Computed values

Formula, Symmetry, Method, Result, experimental value
zinc blende cadmium selenide, -, Boltzmann equation in r²SCAN+rVV10, "wave-like tunneling fraction of the lattice thermal conductivity at 300 K from the Boltzmann transport equation with r2SCAN 2.07 %; κph anisotropy ratio (max/min, 300 K, r2SCAN-BTE) 1.00; lattice thermal conductivity along the least conductive direction at 300 K (BTE, r2SCAN) 7.09 W m⁻¹ K⁻¹; average frequency-normalised phonon linewidth at 300 K (Boltzmann transport, r2SCAN) 2.57 %; r2SCAN BTE lattice thermal conductivity at 300 K, averaged over x, y and z 7.09 W m⁻¹ K⁻¹", "CdSe (wurtzite, P63mc): thermal conductivity 0.09 W/(cm K) (300 K)"
orthorhombic Ca3Ga4O9, Cmm2, Boltzmann equation in r²SCAN, "wave-like tunneling fraction of the lattice thermal conductivity at 300 K from the Boltzmann transport equation with r2SCAN 35.89 %; average frequency-normalised phonon linewidth at 300 K (Boltzmann transport, r2SCAN) 3.08 %", -
InGeO3, P-31m, Boltzmann equation in r²SCAN, "wave-like tunneling fraction of the lattice thermal conductivity at 300 K from the Boltzmann transport equation with r2SCAN 1.00 %; κph anisotropy ratio (max/min, 300 K, r2SCAN-BTE) 1.85; lattice thermal conductivity along the least conductive direction at 300 K (BTE, r2SCAN) 12.70 W m⁻¹ K⁻¹; mean phonon Γ/ω (r2SCAN, 300 K) 1.1 %; r²SCAN-calculated mean κph at 300 K 19.9 W m⁻¹ K⁻¹", -
β-thorium silicate, -, Boltzmann equation in r²SCAN, "wave-like tunneling fraction of the lattice thermal conductivity at 300 K from the Boltzmann transport equation with r2SCAN 9.81 %; κph anisotropy ratio (max/min, 300 K, r2SCAN-BTE) 1.28; lattice thermal conductivity along the least conductive direction at 300 K (BTE, r2SCAN) 3.45 W m⁻¹ K⁻¹; mean phonon Γ/ω (r2SCAN, 300 K) 1.9 %; r2SCAN BTE lattice thermal conductivity at 300 K, averaged over x, y and z 3.85 W m⁻¹ K⁻¹", -
monoclinic Cu2ZnSiSe2S2, C2, Boltzmann equation in r²SCAN, "wave-like tunneling fraction of the lattice thermal conductivity at 300 K from the Boltzmann transport equation with r2SCAN 1.71 %; κph anisotropy ratio (max/min, 300 K, r2SCAN-BTE) 1.05; lattice thermal conductivity along the least conductive direction at 300 K (BTE, r2SCAN) 5.56 W m⁻¹ K⁻¹; average frequency-normalised phonon linewidth at 300 K (Boltzmann transport, r2SCAN) 2.43 %; r2SCAN BTE lattice thermal conductivity at 300 K, averaged over x, y and z 5.69 W m⁻¹ K⁻¹", -
Zn5Te4Se, Imm2, Boltzmann equation in r²SCAN+rVV10, "wave-like tunneling fraction of the lattice thermal conductivity at 300 K from the Boltzmann transport equation with r2SCAN 1.93 %; κph anisotropy ratio (max/min, 300 K, r2SCAN-BTE) 1.18; lattice thermal conductivity along the least conductive direction at 300 K (BTE, r2SCAN) 10.32 W m⁻¹ K⁻¹; average frequency-normalised phonon linewidth at 300 K (Boltzmann transport, r2SCAN) 1.01 %; direction-averaged lattice thermal conductivity κL at 300 K from dispersion-corrected r2SCAN 11.27 W m⁻¹ K⁻¹", -
rhombohedral Y2SiTe, R-3m, Boltzmann equation in r²SCAN+rVV10, "wave-like tunneling fraction of the lattice thermal conductivity at 300 K from the Boltzmann transport equation with r2SCAN 0.37 %; average frequency-normalised phonon linewidth at 300 K (Boltzmann transport, r2SCAN) 0.46 %", -
MgHgZn2Se4, I-42m, Boltzmann equation in r²SCAN+rVV10, "wave-like tunneling fraction of the lattice thermal conductivity at 300 K from the Boltzmann transport equation with r2SCAN 4.28 %; κph anisotropy ratio (max/min, 300 K, r2SCAN-BTE) 1.30; lattice thermal conductivity along the least conductive direction at 300 K (BTE, r2SCAN) 2.05 W m⁻¹ K⁻¹; average frequency-normalised phonon linewidth at 300 K (Boltzmann transport, r2SCAN) 2.27 %; r2SCAN BTE lattice thermal conductivity at 300 K, averaged over x, y and z 2.47 W m⁻¹ K⁻¹", -
tetragonal MgIn2GeN4, I-42m, Boltzmann equation in r²SCAN, "wave-like tunneling fraction of the lattice thermal conductivity at 300 K from the Boltzmann transport equation with r2SCAN 0.14 %; κph anisotropy ratio (max/min, 300 K, r2SCAN-BTE) 1.08; lattice thermal conductivity along the least conductive direction at 300 K (BTE, r2SCAN) 59.05 W m⁻¹ K⁻¹; average frequency-normalised phonon linewidth at 300 K (Boltzmann transport, r2SCAN) 0.39 %; r2SCAN BTE lattice thermal conductivity at 300 K, averaged over x, y and z 62.31 W m⁻¹ K⁻¹; average lattice thermal conductivity at 300 K for a grain size of 20 nm (r2SCAN) 7.64 W m⁻¹ K⁻¹", -
Gd2HfO5, Cmcm, Boltzmann equation in r²SCAN, "wave-like tunneling fraction of the lattice thermal conductivity at 300 K from the Boltzmann transport equation with r2SCAN 3.75 %; average frequency-normalised phonon linewidth at 300 K (Boltzmann transport, r2SCAN) 1.86 %", -
CdBeS2, Pna21, Boltzmann equation in r²SCAN, "wave-like tunneling fraction of the lattice thermal conductivity at 300 K from the Boltzmann transport equation with r2SCAN 1.97 %; κph anisotropy ratio (max/min, 300 K, r2SCAN-BTE) 1.20; lattice thermal conductivity along the least conductive direction at 300 K (BTE, r2SCAN) 7.00 W m⁻¹ K⁻¹; average frequency-normalised phonon linewidth at 300 K (Boltzmann transport, r2SCAN) 1.19 %; r²SCAN-calculated mean κph at 300 K 7.7 W m⁻¹ K⁻¹", -
tetragonal ordered Cu3Ta0.5Nb0.5Te4, P-4m2, Boltzmann equation in r²SCAN+rVV10, "wave-like tunneling fraction of the lattice thermal conductivity at 300 K from the Boltzmann transport equation with r2SCAN 1.10 %; κ_lat anisotropy (most conductive over least conductive direction) at T = 300 K in r2SCAN with a dispersion correction 1.01; lowest directional κL at 300 K (r2SCAN+vdW) 4.97 W m⁻¹ K⁻¹; mean fractional phonon linewidth ⟨Γ/ω⟩ at T = 300 K from vdW-corrected r²SCAN 1.1 %; r2SCAN BTE lattice thermal conductivity at 300 K, averaged over x, y and z 4.99 W m⁻¹ K⁻¹", -
orthorhombic Sr2ScGaO5, -, Boltzmann equation in r²SCAN, "wave-like tunneling fraction of the lattice thermal conductivity at 300 K from the Boltzmann transport equation with r2SCAN 19.00 %; κph anisotropy ratio (max/min, 300 K, r2SCAN-BTE) 1.03; lattice thermal conductivity along the least conductive direction at 300 K (BTE, r2SCAN) 3.05 W m⁻¹ K⁻¹; mean phonon Γ/ω (r2SCAN, 300 K) 3.2 %; r2SCAN BTE lattice thermal conductivity at 300 K, averaged over x, y and z 3.11 W m⁻¹ K⁻¹", -
cubic ordered Cd0.75Zn0.25Se, P-43m, Boltzmann equation in r²SCAN, "wave-like tunneling fraction of the lattice thermal conductivity at 300 K from the Boltzmann transport equation with r2SCAN 2.70 %; κph anisotropy ratio (max/min, 300 K, r2SCAN-BTE) 1.00; lattice thermal conductivity along the least conductive direction at 300 K (BTE, r2SCAN) 5.72 W m⁻¹ K⁻¹; average frequency-normalised phonon linewidth at 300 K (Boltzmann transport, r2SCAN) 2.35 %; r²SCAN-calculated mean κph at 300 K 5.72 W m⁻¹ K⁻¹", -
rhombohedral calcium tellurite, R-3, Boltzmann equation in r²SCAN, "wave-like tunneling fraction of the lattice thermal conductivity at 300 K from the Boltzmann transport equation with r2SCAN 22.45 %; κph anisotropy ratio (max/min, 300 K, r2SCAN-BTE) 1.17; lattice thermal conductivity along the least conductive direction at 300 K (BTE, r2SCAN) 1.72 W m⁻¹ K⁻¹; average frequency-normalised phonon linewidth at 300 K (Boltzmann transport, r2SCAN) 3.20 %; r²SCAN-calculated mean κph at 300 K 1.82 W m⁻¹ K⁻¹", -
ZnAs, Pbca, Boltzmann equation in r²SCAN, "wave-like tunneling fraction of the lattice thermal conductivity at 300 K from the Boltzmann transport equation with r2SCAN 6.00 %; maximum-to-minimum directional phonon thermal conductivity ratio at 300 K from the r²SCAN functional 1.24; r2SCAN phonon thermal conductivity κph in the direction of poorest heat conduction at 300 K 2.87 W m⁻¹ K⁻¹; mean phonon Γ/ω (r2SCAN, 300 K) 3.9 %; r2SCAN BTE lattice thermal conductivity at 300 K, averaged over x, y and z 3.30 W m⁻¹ K⁻¹", "thermal conductivity 2 W/(m K) (295 K, total conductivity measured at 2-400 K)"
tetragonal calcium tungstate, -, Boltzmann equation in r²SCAN, "wave-like tunneling fraction of the lattice thermal conductivity at 300 K from the Boltzmann transport equation with r2SCAN 12.74 %; κph anisotropy ratio (max/min, 300 K, r2SCAN-BTE) 1.10; r2SCAN phonon thermal conductivity κph in the direction of poorest heat conduction at 300 K 2.65 W m⁻¹ K⁻¹; average frequency-normalised phonon linewidth at 300 K (Boltzmann transport, r2SCAN) 2.76 %; r2SCAN BTE lattice thermal conductivity at 300 K, averaged over x, y and z 2.84 W m⁻¹ K⁻¹", thermal conductivity 4.6 W/(m K) (single crystal)
rhombohedral ordered Cd0.5Zn0.5Se0.5S0.5, R3m, Boltzmann equation in r²SCAN, "wave-like tunneling fraction of the lattice thermal conductivity at 300 K from the Boltzmann transport equation with r2SCAN 1.92 %; κph anisotropy ratio (max/min, 300 K, r2SCAN-BTE) 1.09; lattice thermal conductivity along the least conductive direction at 300 K (BTE, r2SCAN) 5.41 W m⁻¹ K⁻¹; average frequency-normalised phonon linewidth at 300 K (Boltzmann transport, r2SCAN) 3.27 %; r²SCAN-calculated mean κph at 300 K 5.6 W m⁻¹ K⁻¹", -
tetragonal AgCuZnGeTe4, I-4, Boltzmann equation in r²SCAN+rVV10, "wave-like tunneling fraction of the lattice thermal conductivity at 300 K from the Boltzmann transport equation with r2SCAN 2.64 %; average frequency-normalised phonon linewidth at 300 K (Boltzmann transport, r2SCAN) 2.08 %", -
tetragonal Sc2UO6, P42/mnm, Boltzmann equation in r²SCAN, "wave-like tunneling fraction of the lattice thermal conductivity at 300 K from the Boltzmann transport equation with r2SCAN 5.20 %; κph anisotropy ratio (max/min, 300 K, r2SCAN-BTE) 1.06; lattice thermal conductivity along the least conductive direction at 300 K (BTE, r2SCAN) 8.50 W m⁻¹ K⁻¹; average frequency-normalised phonon linewidth at 300 K (Boltzmann transport, r2SCAN) 1.82 %; r2SCAN BTE lattice thermal conductivity at 300 K, averaged over x, y and z 8.85 W m⁻¹ K⁻¹", -
monoclinic ordered BeSnAs0.5P1.5, C2, Boltzmann equation in r²SCAN+rVV10, "wave-like tunneling fraction of the lattice thermal conductivity at 300 K from the Boltzmann transport equation with r2SCAN 0.16 %; κph anisotropy ratio (max/min, 300 K, r2SCAN-BTE) 1.12; lattice thermal conductivity along the least conductive direction at 300 K (BTE, r2SCAN) 27.15 W m⁻¹ K⁻¹; average frequency-normalised phonon linewidth at 300 K (Boltzmann transport, r2SCAN) 0.35 %; r2SCAN BTE lattice thermal conductivity at 300 K, averaged over x, y and z 28.41 W m⁻¹ K⁻¹", -
Mg2ZnAs2, P3m1, Boltzmann equation in r²SCAN, "wave-like tunneling fraction of the lattice thermal conductivity at 300 K from the Boltzmann transport equation with r2SCAN 11.95 %; κph anisotropy ratio (max/min, 300 K, r2SCAN-BTE) 1.73; lattice thermal conductivity along the least conductive direction at 300 K (BTE, r2SCAN) 1.20 W m⁻¹ K⁻¹; average frequency-normalised phonon linewidth at 300 K (Boltzmann transport, r2SCAN) 4.11 %; r²SCAN-calculated mean κph at 300 K 1.78 W m⁻¹ K⁻¹", -
InGeSe, R-3m, Boltzmann equation in r²SCAN+rVV10, "wave-like tunneling fraction of the lattice thermal conductivity at 300 K from the Boltzmann transport equation with r2SCAN 0.37 %; lattice thermal conductivity along the least conductive direction at 300 K (BTE, r2SCAN) 1.93 W m⁻¹ K⁻¹; average frequency-normalised phonon linewidth at 300 K (Boltzmann transport, r2SCAN) 0.59 %", -
trigonal ordered Ga0.5Al0.5N, P3m1, Boltzmann equation in r²SCAN, "wave-like tunneling fraction of the lattice thermal conductivity at 300 K from the Boltzmann transport equation with r2SCAN 0.03 %; κph anisotropy ratio (max/min, 300 K, r2SCAN-BTE) 1.60; lattice thermal conductivity along the least conductive direction at 300 K (BTE, r2SCAN) 133.14 W m⁻¹ K⁻¹; average frequency-normalised phonon linewidth at 300 K (Boltzmann transport, r2SCAN) 0.31 %; r2SCAN BTE lattice thermal conductivity at 300 K, averaged over x, y and z 186.55 W m⁻¹ K⁻¹; average lattice thermal conductivity at 300 K for a grain size of 20 nm (r2SCAN) 19.6 W m⁻¹ K⁻¹", -
tetragonal CuCd2GaTe4, I-42m, Boltzmann equation in r²SCAN+rVV10, "wave-like tunneling fraction of the lattice thermal conductivity at 300 K from the Boltzmann transport equation with r2SCAN 2.00 %; κph anisotropy ratio (max/min, 300 K, r2SCAN-BTE) 1.19; lattice thermal conductivity along the least conductive direction at 300 K (BTE, r2SCAN) 3.80 W m⁻¹ K⁻¹; average frequency-normalised phonon linewidth at 300 K (Boltzmann transport, r2SCAN) 1.80 %; direction-averaged lattice thermal conductivity κL at 300 K from dispersion-corrected r2SCAN 4.29 W m⁻¹ K⁻¹", -
orthorhombic calcium thiogallate, Cccm, Boltzmann equation in r²SCAN, "wave-like tunneling fraction of the lattice thermal conductivity at 300 K from the Boltzmann transport equation with r2SCAN 6.00 %; κph anisotropy ratio (max/min, 300 K, r2SCAN-BTE) 2.88; lattice thermal conductivity along the least conductive direction at 300 K (BTE, r2SCAN) 1.89 W m⁻¹ K⁻¹; average frequency-normalised phonon linewidth at 300 K (Boltzmann transport, r2SCAN) 2.30 %; r2SCAN BTE lattice thermal conductivity at 300 K, averaged over x, y and z 3.09 W m⁻¹ K⁻¹", -
chalcopyrite copper gallium sulfide, I-42d, Boltzmann equation in r²SCAN+rVV10, "wave-like tunneling fraction of the lattice thermal conductivity at 300 K from the Boltzmann transport equation with r2SCAN 1.00 %; κph anisotropy ratio (max/min, 300 K, r2SCAN-BTE) 1.12; lattice thermal conductivity along the least conductive direction at 300 K (BTE, r2SCAN) 12.04 W m⁻¹ K⁻¹; average frequency-normalised phonon linewidth at 300 K (Boltzmann transport, r2SCAN) 2.20 %; direction-averaged lattice thermal conductivity κL at 300 K from dispersion-corrected r2SCAN 12.5 W m⁻¹ K⁻¹", thermal conductivity 9.3 W/(m K) (295 K)
pseudobrookite-type aluminum titanate, -, Boltzmann equation in r²SCAN, "wave-like tunneling fraction of the lattice thermal conductivity at 300 K from the Boltzmann transport equation with r2SCAN 6.70 %; mean phonon Γ/ω (r2SCAN, 300 K) 2.4 %; r2SCAN BTE lattice thermal conductivity at 300 K, averaged over x, y and z 12.47 W m⁻¹ K⁻¹", "thermal conductivity 2 W/(m K) (orthorhombic, ceramic, 293 K)"
BaSr2OsO6(O2), P2/m, Boltzmann equation in r²SCAN, "wave-like tunneling fraction of the lattice thermal conductivity at 300 K from the Boltzmann transport equation with r2SCAN 8.00 %; κph anisotropy ratio (max/min, 300 K, r2SCAN-BTE) 1.49; lattice thermal conductivity along the least conductive direction at 300 K (BTE, r2SCAN) 2.34 W m⁻¹ K⁻¹; average frequency-normalised phonon linewidth at 300 K (Boltzmann transport, r2SCAN) 2.50 %; r²SCAN-calculated mean κph at 300 K 2.83 W m⁻¹ K⁻¹", -
rhombohedral CdInSbTe, R3m, Boltzmann equation in r²SCAN+rVV10, "wave-like tunneling fraction of the lattice thermal conductivity at 300 K from the Boltzmann transport equation with r2SCAN 1.05 %; κph anisotropy ratio (max/min, 300 K, r2SCAN-BTE) 1.05; lattice thermal conductivity along the least conductive direction at 300 K (BTE, r2SCAN) 5.27 W m⁻¹ K⁻¹; average frequency-normalised phonon linewidth at 300 K (Boltzmann transport, r2SCAN) 1.89 %; r2SCAN BTE lattice thermal conductivity at 300 K, averaged over x, y and z 5.45 W m⁻¹ K⁻¹", -
tetragonal Al2SiTe, I-42d, Boltzmann equation in r²SCAN+rVV10, "wave-like tunneling fraction of the lattice thermal conductivity at 300 K from the Boltzmann transport equation with r2SCAN 0.69 %; κph anisotropy ratio (max/min, 300 K, r2SCAN-BTE) 1.11; lattice thermal conductivity along the least conductive direction at 300 K (BTE, r2SCAN) 14.97 W m⁻¹ K⁻¹; average frequency-normalised phonon linewidth at 300 K (Boltzmann transport, r2SCAN) 0.69 %; r2SCAN BTE lattice thermal conductivity at 300 K, averaged over x, y and z 16.09 W m⁻¹ K⁻¹", -
rhombohedral Ra3ZnO4, R-3c, Boltzmann equation in r²SCAN, "wave-like tunneling fraction of the lattice thermal conductivity at 300 K from the Boltzmann transport equation with r2SCAN 22.92 %; κph anisotropy ratio (max/min, 300 K, r2SCAN-BTE) 1.02; r2SCAN phonon thermal conductivity κph in the direction of poorest heat conduction at 300 K 1.53 W m⁻¹ K⁻¹; average frequency-normalised phonon linewidth at 300 K (Boltzmann transport, r2SCAN) 5.63 %; r2SCAN BTE lattice thermal conductivity at 300 K, averaged over x, y and z 1.54 W m⁻¹ K⁻¹", -